Calculated properties

[PET-MAD-S 1.6 (machine-learned potential)] MgBe2N2 in P-3m1: volume = 7.6 Å3/atom; vs lab value: volume = 7.70 Å³/atom (diffraction)
[GGA-PBEsol] Ni2CaP2 in I4/mmm: K_0 = 131 GPa
[r²SCAN] fcc La: K_0 = 22 GPa; vs lab value: bulk modulus = 24.8 GPa (fcc)
[GGA-PBEsol] Ta3TiC4 in Pm-3m: volume = 10.7 Å3/atom
[r²SCAN] vacancy-ordered double perovskite TiCs2Cl6: volume = 30.5 Å3/atom; vs lab value: volume = 29.64 Å³/atom (diffraction)
[r²SCAN] half-Heusler ZnLiN: calculated direct gap E_g,dir = 1.065 eV; vs lab value: band gap = 1.98 eV (photoacoustic spectroscopy)
[r²SCAN] AlB2-type TaB2 in P6/mmm: directionally averaged resistivity–mean free path product = 5.739 10⁻¹⁶ Ω m², resistivity–mean free path product in the basal plane = 5.839 10⁻¹⁶ Ω m², ρλ along the c-axis = 5.549 10⁻¹⁶ Ω m², Poisson's ratio (Voigt–Reuss–Hill average) = 0.227, v_L (polycrystal) = 6.972 km/s, polycrystalline transverse sound velocity = 4.144 km/s
[r²SCAN] Au in Fm-3m, -1.5% biaxial strain in the (110) plane (remark: doubtful): strain energy per atom = -1.377 meV atom⁻¹